First-principles data

r2SCAN meta-GGA gives L12 Pt3In (+1.5% strain applied along the [111] axis) a cell volume per atom of 16.3 A^3/atom. As measured, unstrained Pt3In (Pm-3m) has a volume of 15.86 Å³/atom (diffraction).

SCAN+rVV10 predicts that bismuth(III) selenide (space group C2/m) has a cell volume per atom of 28.9 A^3/atom. Measurements on Bi2Se3 (R-3m) find a volume of 28.38 Å³/atom (diffraction).

GGA-PBEsol predicts that ErNbSi (space group P4/nmm) has a cell volume per atom of 20.2 A^3/atom.

r2SCAN meta-GGA gives Pb2HfZrO6 (space group P1) a cell volume per atom of 14.5 A^3/atom.

PET-OMat-S (machine-learned potential) predicts that V2TaSn (space group Cmcm) (ε_biax = -1.5% in the (001) plane) has a cell volume per atom of 16.2 A^3/atom.

HSE06 hybrid DFT gives AlB2-type calcium disilicide (space group P6/mmm) (at 10 GPa) a cell volume per atom of 17.8 A^3/atom. In the lab, CaSi2 (P-3m1) at ambient pressure shows a volume of 22.25 Å³/atom (diffraction).

r²SCAN-L gives Zn2HfSnO6 (space group R3) a cell volume per atom of 11.6 A^3/atom.

PET-OMAD-S (machine-learned potential) predicts that MoRu3Al2 (space group P4/mmm) has a cell volume per atom of 13.6 A^3/atom.